- Ca$_2$Sn$_5$Te$_8$ (201) surface [P4/mmm]: r2SCAN meta-GGA (remark: perhaps lowered by a distortion) specific surface energy 0.21 J/m²
- Mg15BeO16 [P42/mmc]: r2SCAN0 atomic volume 9.2 Å³/atom
- Hf$_2$Ta$_4$W$_2$N$_9$ [Amm2]: r2SCAN meta-GGA theoretical band gap 0.00 eV
- Hf$_2$Te$_3$ [I$\bar{4}$m2]: rev-vdW-DF2 formation energy from the elements -0.55 eV atom⁻¹
- Pd4Sn [I4/m], (100) surface: r2SCAN meta-GGA vacuum work function 4.62 eV
- In2GaAlAs4 [I-4]: r2SCAN+rVV10 theoretical band gap 0.93 eV
- Au$_2$SiS$_3$ (101) surface [P$\bar{1}$]: r2SCAN meta-GGA ionization energy 6.18 eV
- Rh2MnPb [Fm-3m]: r2SCAN meta-GGA atomic volume 16.1 Å³/atom; vs experimental value: volume 15.41 Å³/atom (diffraction)
- FeCo$_3$Si$_4$ [R3]: r2SCAN meta-GGA magnetization M 0.00 μB per atom
- TiTaAl$_2$ [I4/mmm]: r2SCAN meta-GGA magnetization M 0.00 μB per atom
- IrPt3Si2 [Pmmm], (110) surface: r2SCAN meta-GGA vacuum work function 5.08 eV
- AlZr$_2$Ti$_2$TaN$_6$ [C2/m]: r2SCAN meta-GGA magnetization M 0.00 μB per atom